First-principles data

When Mg5RhIn2 (I4/mmm) is calculated with r2SCAN, the plasma frequency is 6.27 eV, the rms Fermi velocity is 9.62 ×10⁵ m/s, the resistivity times mean free path is 12.6 ×10⁻¹⁶ Ω m², the lowest plasma frequency is 6.08 eV, the highest plasma frequency is 6.37 eV and the resistivity times mean free path along best axis is 12.6 ×10⁻¹⁶ Ω m². When Sn2SeS (Pmn21) is calculated with r2SCAN+rVV10, the electron mass (along a) is 0.18 m_e, the electron mass (along c) is 0.21 m_e and the electron mass (along b) is 0.52 m_e. When Zr2MnAg (P4/mmm) is calculated with r2SCAN, the states at the Fermi level is 0.65 per eV per atom. We ran r2SCAN on SrYNi2P2 (P-3m1) and found that its volume is 18.3 Å³ per atom. We ran r2SCAN shifted to the HSE06 gap + SOC on Li3LaI6 (C2) and found that its refractive index at 589 nm (perpendicular to the ab plane) is 2.08, its refractive index at 589 nm (along a) is 2.10 and its refractive index at 589 nm (along b) is 2.11. We ran r2SCAN+U on FeV4O12 (P1) and found that its elastic constant (C24) is 0.0 GPa, its elastic constant (C25) is 0.4 GPa, its elastic constant (C26) is 9.5 GPa, its elastic constant (C34) is 8.2 GPa, its elastic constant (C35) is 2.9 GPa and its elastic constant (C36) is 1.6 GPa. We ran r2SCAN+U on Fe4(PO4)3(OH)3 (C2/c) and found that its mean Bader charge (Fe) is 2.03 e, its mean Bader charge (H) is 0.62 e, its mean Bader charge (P) is 3.91 e and its mean Bader charge (O) is -1.45 e. We ran r2SCAN+rVV10 on C2H3KS3 (P21/c) and found that its volume is 17.4 Å³ per atom. Experimentally, it has a volume of 17.98 Å³/atom (200 K, diffraction).